First-principles data

HSE06@PBE gives the (001) anatase-type ZrO2 surface (13.3 Å thin film) an electron affinity of 2.04 eV. In experiments on ZrO2 (phase not stated), the electron affinity is 2.5 eV.

LDA gives a carbon dopant on a nitrogen site (site 3 of 8) in Ge2Sn3SiN8 (Pm) (12.5% C substitution) a net spin moment of the cell of 1 μB and a largest spin moment on one atom of 0.716 μB.

HSE03 predicts that the (110) KRbBrI surface (P4/mmm) (10.6 Å thin film) has an electron affinity of 1.58 eV.

GGA-PBEsol predicts that a slab model of the (110) surface of CaSrPBr (≈9-Å-thick layer with the outermost Ca substituted by Zn, indices in the ordered crystal's lattice basis) has a density of states within about 0.2 eV of the Fermi level of 0.531 states/eV per atom.

HSE06@PBE predicts that the (010) orthorhombic ZnAs surface (3.7 Å thin film) has a calculated band gap of 1.70 eV. In the lab, bulk ZnAs (Pbca) shows a band gap of 0.9 eV (diffuse reflectance).

GGA-PBEsol gives the (110) surface of TiTaO4 (I41md) (4.7 Å film) a density of states within about 0.2 eV of the Fermi level of 0.456 states/eV per atom, a spin polarisation near the Fermi level of 79.69 % and a largest spin moment on one atom of 0.455 μB.

GGA-PBE predicts that the (100) Al3P2As surface (I-4m2) (3.9 Å thin film) has an electron affinity of 3.73 eV.

MS2 gives a neutral Si-on-Pd antisite (11-fold site) in TiPtPd2Si4 (Pm) (32-atom cell) a density of states within about 0.4 eV of the Fermi level of 0.343 states/eV per atom.